Crystal, Space group, Case, Method, Remark, Result, expt.
DyMnGe, Pnma, -, r²SCAN, -, formation energy from the elements -0.71 eV atom⁻¹, -
Cu2HgO4, I41/a, -, r²SCAN+rVV10, -, magnetic moment 0.00 μ_B/atom, -
LuNiGa2, Cmcm, "(170) facet, ISPIN = 1", r²SCAN, -, surface energy per unit area 1.56 J m-2, -
Ba6SnNb4O18, R-3m, -, r²SCAN, -, magnetic moment 0.00 μ_B/atom, -
rock-salt scandium monosulphide, -, -, GGA-PBEsol, -, incompressibility 111 GPa, -
ScC (scandium monocarbide), Pnma, dilute Te impurity, r²SCAN, -, C-site substitutional solution enthalpy of Te 2.97 eV; enthalpy of solution of Te substituting for C at the solubility limit 4.98 eV; volume change per Te atom substituting for C 22.1 Å^3, -
Zr3N4 (trizirconium tetranitride), Cmcm, -, r²SCAN, -, magnetic moment 0.00 μ_B/atom, -
Cu3Ir4O12, Im-3, (301) surface, r²SCAN, -, surface energy per unit area 1.32 J m-2, -
Ba2SrTi2O7, I4mm, -, r²SCAN+rVV10, -, calculated electronic band gap 2.31 eV, -
Ga10Ge2O19, P1, -, r²SCAN, -, depth of the hole polaron level 2.15 eV; EST (hole) 0.925 eV, -
Co7Ir3, Amm2, -, r²SCAN, -, atomic volume 12.1 Å3/atom, -
La5Pb2Sn2, Cmce, (201) facet, r²SCAN+rVV10, -, surface energy per unit area 1.04 J m-2, -
Co2FeSi, Fm-3m, (110) facet, RPBE, -, RPBE ΔE_ads(*O) -0.067 eV, -
Ge3As2Se6, R-3m, -, optB86b-vdW, -, atomic volume 22.6 Å3/atom, -
wurtzite indium monophosphide, -, -, HSE, -, calculated smallest direct gap 1.42 eV, "InP (P63mc): band gap = 1.42 eV (nanostructure, 300 K, photoluminescence)"
RbTi3NbO9, Pmn2_1, -, r²SCAN, -, magnetic moment 0.00 μ_B/atom, -
TaRhGa, Pnma, (110) facet, r²SCAN, -, work function 4.36 eV, -
RbLi6TaO6, R-3m, (12-32) facet, r²SCAN, -, surface energy per unit area 0.83 J m-2, -
CaPtSi, P2_13, (210) facet, r²SCAN, -, surface energy per unit area 1.26 J m-2, -
Ba11In6O3, I4/mcm, -, r²SCAN, -, formation energy from the elements -1.22 eV atom⁻¹, -
Ni3RuSi2, Pmc21, "(130) surface, no spin", r²SCAN, -, surface energy per unit area 2.32 J m-2, -
AgGa2AsSe2, Cc, -, HSE, -, calculated smallest direct gap 1.07 eV, -
Rb2NaZn2H5C4O14, P2_1/c, -, "G0W0@r²SCAN, before the exciton", -, "calculated Eg (G0W0, no excitonic correction) 7.77 eV", -
Cd2Zn2TeSe3, C2, (11-1) facet, r²SCAN+rVV10, -, electron affinity χ from a semilocal functional 4.40 eV; semilocal ionization energy 5.74 eV, -
SrMnSbF, P4/nmm, -, r²SCAN, -, incompressibility 50 GPa, -
YIr2In7, I4/mmm, -, r²SCAN+rVV10, -, atomic volume 22.3 Å3/atom, -
CsK2Ho(PO4)2, P-3m1, -, r²SCAN+rVV10, -, formation energy from the elements -2.88 eV atom⁻¹, -
ZnSc6S4, C2/m, (131) facet, r²SCAN, "on (131), next to Sc", r2SCAN activation energy for dissociation of adsorbed NH3 0.81 eV; ETS for NH3 dissociation in r2SCAN -0.137 eV; r2SCAN final-state (FS) energy of NH3 split into neighbouring adsorbates -2.32 eV, -
C36 ZrFe2, P6_3/mmc, (10-13) facet, r²SCAN, -, surface energy per unit area 2.50 J m-2, -
Tl2HfTe3, P2_1/m, -, HSE, -, magnetic moment 0.00 μ_B/atom, -
MnCo3B4, P2_1/m, -, r²SCAN, -, magnetic moment 0.00 μ_B/atom, "Co0.75Mn0.25B (alloy, Pnma): saturation moment per atom = 0.2646 μB (VSM)"
ThFe2SiC, Cmcm, -, r²SCAN, -, site magnetic moment (max.) 2.26 μB; volume magnetization μ0M 0.00 T; magnitude of the spin polarisation P at the Fermi energy 0.00 %; E(lowest non-FM order) − E(FM) -151 meV per magnetic atom, -